With PBE+D3(BJ), we obtain for ordered ZnS0.625Se0.375 (space group P3m1) a hole mass (harmonic mean over directions) of 0.369 m_e. With SevenNet-l3i5 (machine-learned potential), we obtain for Cs2RbCl3 (space group I4/mmm) a shear modulus (Hill average) of 3.62 GPa, a Young's modulus (Hill average) of 9.58 GPa, an elastic constant C11 of 14.04 GPa, an elastic constant C12 of 11.76 GPa, an elastic constant C13 of 1.41 GPa and an elastic constant C33 of 24.31 GPa. With r2SCAN+rVV10, we obtain for InS (space group P-6m2) a calculated band gap of 1.21 eV. In experiments on InS (Pnnm), the band gap is 1.9 eV (single crystal, 300 K, optical measurements). With GLLB-SC, we obtain for In2Ga4ScAlSe12 (space group P1) a calculated smallest direct gap of 1.485 eV.